First-principles data

Formula	Symmetry	System	Functional	Result	experiment
2H-aluminium phosphide	-	P = 0.5 GPa	DD-RSH-CAM	calculated bandgap 2.74 eV	AlP (phase not stated) at ambient pressure: band gap 2.45 eV (approximate)
Cd2HgZnTe4	Pm	-	PBEsol	bulk modulus B 43 GPa	-
Ti4InGeC2	P-6m2, hexagonal	-	PBEsol	E_form -0.84 eV/atom	-
Ga2Se5	I4/m	-	r2SCAN	unit cell dimension a 7.415 Å; c-axis lattice parameter 6.453 Å; ρ_calc 5.002 g/cc; mean NN distance 2.468 Å; average nearest-neighbor distance around Ga (CN = 4) 2.434 Å	-
LaRu2P2	I4/mmm, tetragonal	-	r2SCAN	ρ_calc 7.522 g/cc; mean NN distance 2.506 Å; unit cell dimension a 4.025 Å; c-axis lattice parameter 10.98 Å; average La-site bond length (16 nearest neighbors) 3.334 Å	a = 4.025, c = 10.662 Å (ThCr2Si2-type tetragonal, powder X-ray diffraction)
BiSbIn2O6	Pmn21, orthorhombic	-	PBEsol	wavenumber of the lowest-lying optical phonon at the Brillouin zone centre (negative if imaginary) 66.60 1/cm; average electronic part of the relative permittivity 6.363; orientationally averaged refractive index in the long-wavelength limit 2.523	-
LiCdPTe4	I-4, tetragonal	uniaxially strained by -1.6% along [110]	HSE06	wavenumber of the lowest-lying optical phonon at the Brillouin zone centre (negative if imaginary) 27.62 1/cm	-
B2NP	P-4m2, tetragonal	+1% (001) biaxial strain	PET-OMat-S (machine-learned potential)	elastic strain energy 2.665 meV/atom; average in-plane stress (tensile positive) 4.867 GPa	-